DFT results

crystal	space group	case	method	remark	highest Γ-point phonon frequency [1/cm]	experiment
MoPd₄	#87	-	DFT-r2SCAN	without LO-TO splitting	214	-
SrRhSn	#129	+3% axial strain along [110] at fixed cross-section	MACE-MPA-0 (machine-learned potential)	without LO-TO splitting	157	-
MgZrIrTl	F-43m	-	DFT-r2SCAN	without LO-TO splitting	278	-
Ga₅N₃Sb₂	#160	-	DFT-r2SCAN	without LO-TO splitting	706	-
Ca3Zn	P-6m2	-	DFT-HSE06	without LO-TO splitting	160	-
MgGaAl	#74	-	DFT-HSE06	without LO-TO splitting	377	-
YAg2Zn2	I4/mmm	+1.2% biaxial strain in the (110) plane	DFT-r2SCAN	without LO-TO splitting	221	-
Mg₂HfTiN₄	#10	-	PET-OMAD-S (machine-learned potential)	without LO-TO splitting	706	-
CuPt₂NiAl₄	#65	-	DFT-PBEsol	without LO-TO splitting	371	-
Pt₃Au₂Cu	#164	-0.5% uniaxial deformation along [1-100]	DFT-PBEsol	without LO-TO splitting	245	-
Cu₈Ga	#139	-	DFT-r2SCAN	without LO-TO splitting	222	-
SrC₂	#136	-	r2SCAN+rVV10	without LO-TO splitting	1937	SrC2 (I4/mmm): highest zone-centre phonon 1847 cm⁻¹ (powder, Raman)
Mn6InGaC2	Fm-3m	+2% uniaxial strain along [001], other dimensions held	DFT-r2SCAN	without LO-TO splitting	629	-
Rb₂H₂Te	#15	-	DFT-PBEsol	without LO-TO splitting	4051	-
Cs2AgCl7	I4/mmm	-	DFT (LDA)	without LO-TO splitting	361	-
In₄Co₄BiSb₃	#215	-1% uniaxial deformation along [110]	DFT-r2SCAN	without LO-TO splitting	197	-
LaRu₂GeP	#107	(001) plane strained biaxially by +2%, remaining dimensions unchanged	SevenNet-0 (machine-learned potential)	without LO-TO splitting	321	-
NbRuIrCo	Pmmm	-	DFT-r2SCAN	without LO-TO splitting	207	-
CuGa₃As₂Se₂	#115	-	DFT-r2SCAN	without LO-TO splitting	277	-
NbAu	#51	cell parameters taken from NbPt	DFT-HSE06	without LO-TO splitting	236	-
CaC2	P42/mnm	-	rev-vdW-DF2	without LO-TO splitting	1896	CaC2 (I4/mmm): highest zone-centre phonon 1864 cm⁻¹ (powder, Raman at room temperature)
PdP₂O₆	#53	+3% axial strain along [100] at fixed cross-section	DFT-r2SCAN	without LO-TO splitting	1185	-
Ba₂OBrI	#12	-	DFT-r2SCAN	without LO-TO splitting	406	-
MgCN₂	#194	-	DFT-r2SCAN	without LO-TO splitting	2316	-